DFT results

PBE+D3(BJ) run on PtSSe, sheet, two layers, parallel, S over Pt finished: lattice constant a = 3.620 Å, mean distance to the nearest neighbour = 2.444 Å, height between the outermost atoms = 8.048 Å, spacing of the two layers' centres = 5.469 Å
WC run on InGaSb2 in P3m1 (remark: doubtful: it includes the strain energy of another functional's geometry) finished: formation energy = -0.1 eV/atom
MACE-MPA-0 (machine-learned potential) run on ZrAlFe4 in No. 51, (2+2) SL finished: bulk modulus = 155 GPa
rev-vdW-DF2 run on PbCl2, freestanding sheet finished: electron affinity = 4.5 eV
r²SCAN run on AgCu3Ni2AlSn in No. 25, (2+2) SL finished: density = 8.709 g/cm³, mean distance to the nearest neighbour = 2.576 Å, lattice constant a = 3.878 Å, lattice constant b = 3.890 Å, lattice constant c = 14.20 Å, mean distance from Sn to its 12 nearest neighbours = 2.719 Å
GGA-PBE run on Ti2MoWCN in Imm2, 1 + 1 superlattice finished: volume = 13 Å³/atom
HSEsol run on InGaSeTe, sheet, two layers, turned 180°, Te over a hollow finished: calculated smallest direct gap = 1.620 eV
PBE+D3(BJ) run on Zn4P2IBr in P3m1, 2 + 2 superlattice finished: formation energy = -0.4 eV/atom
PET-OMAD-S (machine-learned potential) run on Mg3Sb2As4 in No. 215 finished: elastic constant C11 = 56.42 GPa, elastic constant C12 = 45.78 GPa, elastic constant C44 = 0.20 GPa, highest zone-centre vibration of the computed cell = 259.5 cm⁻¹
GGA-PBEsol run on NaAgCl2 in Pmmn, 2 + 2 superlattice finished: volume = 21 Å³/atom
r²SCAN run on SrSeS in No. 65, (1+1) SL finished: mean electron effective mass = 0.74 m_e
WC run on MgCdSi2As4 in I-4 finished: calculated band gap = 1.1 eV
PET-OMat-S (machine-learned potential) run on SiO2 in No. 227 finished: volume = 17 Å³/atom; vs measured: volume 15.04 Å³/atom (diffraction)
LDA run on MoTe2, freestanding sheet, parallel-stacked bilayer with Te in the hollow position (remark: doubtful) finished: ionization energy = 5.0 eV
MEAM (force field) run on MnFe6Co in No. 38 finished: volume = 12 Å³/atom
GGA-PBEsol run on PbHfN2 in No. 46 finished: mean electron effective mass = 0.43 m_e